Simulation summary

r²SCAN predicts that TiVCoRuAs2 [#11] has a bulk modulus of 183 GPa. r²SCAN predicts that MgGe(BO3)2 [#148] has a bulk modulus of 168 GPa. r²SCAN predicts that Cs5KCd2O4(NO3)2 [#2] has a bulk modulus of 23 GPa. r²SCAN predicts that Ba3Ir5O15 [#127] has a bulk modulus of 195 GPa. r²SCAN gives Ti3Sn [Pm-3n] a bulk modulus of 116 GPa. r2SCAN+U predicts that TlFeO2 [#155] has a bulk modulus of 63 GPa. r²SCAN gives YScFe2Si2 [#129] a bulk modulus of 91 GPa. r²SCAN predicts that WC-type ruthenium monoboride has a bulk modulus of 326 GPa. Experimentally, it has a bulk modulus of 261 GPa (powder). r²SCAN predicts that Ba9B60O20 [#4] has a bulk modulus of 151 GPa. r2SCAN+D4 predicts that La3PtBi2Sb [#160] has a bulk modulus of 68 GPa. r2SCAN+rVV10 predicts that ZrSiTe4 [#36] has a bulk modulus of 30 GPa. r²SCAN predicts that Cr3Ni3C [#227] has a bulk modulus of 169 GPa. r²SCAN gives DyMn2Si2 [#139] a bulk modulus of 131 GPa. r²SCAN predicts that Mg5Sn3Ge2P10 [I-4] has a bulk modulus of 66 GPa. r²SCAN predicts that Y3InN4 [#166] has a bulk modulus of 172 GPa. r2SCAN+U predicts that Y2NiF8 [C2/m] has a bulk modulus of 97 GPa. r²SCAN gives Ca5La3Ni2Ti4N12 [#38] a bulk modulus of 129 GPa. r²SCAN predicts that NiCr2S4 [#12] has a bulk modulus of 81 GPa. PBEsol gives Hf3VRu8Ge4 [#221] a bulk modulus of 242 GPa. r²SCAN predicts that CuBe2GaSe4 [#82] has a bulk modulus of 75 GPa. r²SCAN gives Y3Rh2Sb3 [#166] a bulk modulus of 94 GPa. r2SCAN+U gives CuMnTeO4F2 [#33] a bulk modulus of 100 GPa. PBEsol predicts that FePd2Se2 [#72] has a bulk modulus of 134 GPa. r2SCAN+rVV10 predicts that Cs2SrCdI6 [#14] has a bulk modulus of 18 GPa.